- MoO2F2·H2O [P21/m]: HSE06 calculated min. direct gap 5.29 eV
- Sc2Ti2O7 [C2/m]: HSE06 calculated min. direct gap 3.81 eV
- half-Heusler YNiSb: HSE06 calculated min. direct gap 1.53 eV, calculated band gap with SOC 0.39 eV
- SnP2S6 [C2]: HSE06 calculated min. direct gap 2.59 eV, calculated band gap with SOC 2.54 eV; vs experiment: SnP2S6 (layered rhombohedral R3): band gap = 2.3 eV (single crystal, UV-Vis-NIR transmission)
- RbNaTa2O6 [Pmm2]: HSE06 calculated min. direct gap 3.79 eV
- AlWO3F3 [R3]: HSE06 calculated min. direct gap 5.56 eV
- LiSr2AgH6 [P4/mmm]: r²SCAN calculated min. direct gap 0.64 eV
- Ba3ZnS4 [Cmc21]: HSE06 calculated min. direct gap 3.33 eV